Crystal & Symmetry & System & experiment & Theory & Remark & Electron work function [eV] \\
\hline
vanadium tantalum carbide (VTaC₂) & P4/mmm, tetragonal & (110)-oriented surface, 8.6-Å-thick slab & - & r2SCAN+SOC & - & 3.78 \\
ScAu₂In intermetallic & - & (110)-oriented film, ≈7 Å thick, Au → Ag substitution at the outermost Au sites & - & LDA & - & 4.48 \\
Ti₂CoAl₃ intermetallic & P4mm, tetragonal & (110)-oriented surface, 6.1-Å-thick slab & - & PBE & - & 3.83 \\
barium nickel sulfide (BaNiS₂) & P4/nmm, tetragonal & (100)-oriented surface, 8.7-Å-thick slab & - & PBE & - & 3.87 \\
manganese niobium arsenide (MnNbAs₂) & P-3m1, trigonal & (10-10)-oriented surface, 6.2-Å-thick slab & - & PBE & - & 4.76 \\
ordered TiSi₀.₅Ge₁.₅ & C2, monoclinic & (100)-oriented surface, 8.6-Å-thick slab & - & LDA & - & 4.47 \\
HfGa intermetallic & P-6m2, hexagonal & (11-20)-oriented surface, 9.4-Å-thick slab & - & RPBE & - & 3.02 \\
GST124 (GeSb₂Te₄) & - & Cd_Sb center (site 1 of 2) in a sheet, on 1 of 8 sublattice sites & - & HSE03 & doubtful & 5.38 \\
In & P63/mmc & (10-10) surface, 5.7 Å film & In (I4/mmm): work function = 4.12 eV & PBEsol & - & 4.14 \\
PtCu2Al2 & C2/m & (001) surface, 17.8 Å film & - & PBE & - & 3.78 \\
Li2MnCoAs2 & P-4m2 & (001) surface, 6.2 Å film & - & LDA & doubtful & 3.18 \\
TaSiC₂ & P6₃mc, hexagonal & (11-20)-oriented surface, 6.4-Å-thick slab & - & PBEsol & - & 4.02 \\
hexagonal chromium disilicide & - & (0001)-oriented surface, 10.6-Å-thick slab & CrSi2 (P6222): work function = 3.9 eV (approximate mid-value of reported values) & PBEsol & doubtful & 4.33 \\
WAl₄ intermetallic & I4/m, tetragonal & (110)-oriented surface, 9.3-Å-thick slab & - & PBE & - & 4.13 \\
zirconium titanium platinum silicide (ZrTiPt₂Si₂) & Pmn2₁, orthorhombic & (100)-oriented surface, 5.8-Å-thick slab & - & r2SCAN & - & 4.48 \\
TaGe2 & P6222 & (0001) surface, 6.8 Å film & - & r2SCAN & - & 4.41 \\
Li₂AgCd intermetallic & - & (110)-oriented film, ≈9 Å thick, Ag → Hg substitution at the outermost Ag sites & - & vdW-DF-C09 & - & 3.29 \\
Zr₂AlC MAX phase & P6₃/mmc, hexagonal & (11-20)-oriented surface, 8.2-Å-thick slab & - & r2SCAN & - & 2.90 \\
hafnium zirconium carbide (Hf₂ZrC₃) & P-3m1, trigonal & (10-10)-oriented surface, 8.6-Å-thick slab & - & PBE & - & 3.89 \\
YInN2 & P4/mmm & (110) surface, 4.8 Å film & - & PBEsol & - & 3.72 \\
titanium disilicide (TiSi₂) & - & (001)-oriented film, ≈7 Å thick, Si → Al substitution at the outermost Si sites & - & PBEsol & - & 4.50 \\
CoPd intermetallic & P-6m2, hexagonal & (11-20)-oriented surface, 5.3-Å-thick slab & - & PBEsol & - & 4.65 \\
TaPtS₃Se & - & 2D form & - & PBE & doubtful & 4.94 \\
NiZnAl₂ intermetallic & P2₁/m, monoclinic & (100)-oriented surface, 6.2-Å-thick slab & - & PBE & - & 4.10 \\